compound, space group, case, theory, remark, result, observed
silver aluminum selenide, "P-4m2, no. 115", -1.2% biaxial strain in the (001) plane, PBEsol, -, "energy relative to the unstrained cell 1.584 meV/atom; mean in-plane stress, positive in tension -0.740 GPa", -
anti-ThCr2Si2-type BiLa2O2, -, +1.12% shear strain between [001] and [100], r²SCAN, without LO-TO splitting, top optical phonon 431 cm⁻¹, -
C2SiTi, "R3m, no. 160", -1% uniaxial strain along [0001], WC, -, "energy relative to the unstrained cell 1.205 meV/atom; uniaxial stress, positive in tension -3.285 GPa", -
Co3CdN, Pm-3m, -, r²SCAN, -, density of states within about 0.2 eV of the Fermi level 0.557 states/eV per atom; spin polarisation near the Fermi level -53.75 %; largest spin moment on one atom 1.302 μB, -
AuHfTi, "P4/nmm, no. 129", -, SevenNet-0 (machine-learned potential), doubtful: it relaxed to a cell whose proportions differ from the given one's by over 8%, bulk modulus 129 GPa, -
Mn2Sb2Sr, "P-3m1, no. 164", -, HSE12s, not the ground state; doubtful: it relaxed to a cell whose proportions differ from the given one's by over 8%, computed band gap 0.25 eV, -
ordered MgS0.5Se0.25Te0.25, "P4mm, no. 99", -, SCAN+rVV10, -, computed smallest direct gap 2.291 eV, -
beryllium oxide, "P4_2/mnm, no. 136", -, SOGGA, -, lowest optical phonon at the zone centre (negative if imaginary) 176.8 cm⁻¹; mean electronic relative permittivity 3.073; long-wavelength refractive index (mean over directions) 1.753; birefringence (extraordinary less ordinary index) -0.016, "BeO (P63mc): electronic permittivity 2.9 (square of refractive index); BeO (bromellite (wurtzite type), P63mc): refractive index 1.719 (at 589 nm); BeO (bromellite, P63mc): size of the birefringence 0.015 (at 589 nm)"
SrRu2S4O2, C2, +1% biaxial strain in the (001) plane, PBEsol, -, lowest optical phonon at the zone centre (negative if imaginary) 44.75 cm⁻¹, -
vacancy-ordered double perovskite cesium tellurium chloride, -, -, HSE06, -, computed smallest direct gap 3.704 eV, -
Al2SSe2, "Cm, no. 8", on the lattice of Ga2Se2S, HSE06+D3(BJ), -, computed smallest direct gap 3.167 eV, -
Ba4S3Sr2Te3, "Cm, no. 8", -, PBEsol, doubtful, mean electron mass 0.38 electron masses, -
Ni5Pt, "P-6m2, no. 187", on the lattice of CoNi5, OFR2, -, net moment 0.58 μB per atom, -
AlGeSb, "R-3m, no. 166", on the lattice of GaGeSb, HSE06, -, density of states within about 0.2 eV of the Fermi level 0.050 states/eV per atom, -
LuScSe2, "P4/mmm, no. 123", -, PET-OMat-S (machine-learned potential), -, volume 21.6 Å³ per atom, -
Co4RhZr, "F-43m, no. 216", -, OFR2, doubtful: it includes the strain energy of another functional's geometry, energy of formation -0.25 eV per atom, -
ordered In0.5Ga0.5Sn, "P4/mmm, no. 123", -, PET-MAD-S 1.6 (machine-learned potential), -, lowest optical phonon at the zone centre (negative if imaginary) 26.80 cm⁻¹, -
CsKPdCl4, Pmmm, +1.5% biaxial strain in the (001) plane, BEEF-vdW, -, volume 36.4 Å³ per atom, -
AlB2-type tantalum diboride, -, -2% uniaxial strain along [11-20], HSE06, -, volume 9.0 Å³ per atom, unstrained TaB2 (P6/mmm): volume 8.90 Å³/atom (diffraction)
Mn2N, P63/mmc, -, r²SCAN, without LO-TO splitting, top optical phonon 580 cm⁻¹, -
MgPbS3Se3Sn4, "P2/m, no. 10", -, vdW-DF2, -, hole mass (harmonic mean over directions) 0.176 m_e; highest zone-centre vibration of the computed cell 214.4 cm⁻¹, -
Mo2SSe2Te, Pm, -, HSE06+D3, -, computed smallest direct gap 1.819 eV, -
Pb6S5, "C2/m, no. 12", -, PET-OMAD-S (machine-learned potential), -, energy of formation -0.42 eV per atom, -
ordered Ge0.75Sn0.25, "R-3m, no. 166", -, r²SCAN, -, density of states within about 0.2 eV of the Fermi level 0.031 states/eV per atom, -
Rh3PtAl4, Pmmm, at 6 GPa, PBEsol, -, density of states within about 0.2 eV of the Fermi level 0.262 states/eV per atom, -
CuTa3, "P4/mmm, no. 123", -, EAM (force field), -, bulk modulus 142 GPa, -
Ba3Bi2, "P-3m1, no. 164", -, PBEsol, doubtful: the gap is so narrow that the bands may be crossed or inverted, computed band gap 0.10 eV, -
AlGa2LaO6, "R-3, no. 148", -, SevenNet-0 (machine-learned potential), -, volume 12.7 Å³ per atom, -
Fr2KLaI6, Fm-3m, -, LDA (VWN), -, computed band gap 3.09 eV, -
ordered Nb0.5Ta0.5Al, "Cmmm, no. 65", -, SevenNet-0 (machine-learned potential), -, volume 16.7 Å³ per atom, -
BiLiRuTi, "F-43m, no. 216", -, LDA, -, lowest optical phonon at the zone centre (negative if imaginary) 175.4 cm⁻¹, -
chalcopyrite AgInS2, I-42d, -1% uniaxial strain along [100], SevenNet-0 (machine-learned potential), -, lowest optical phonon at the zone centre (negative if imaginary) 33.61 cm⁻¹, -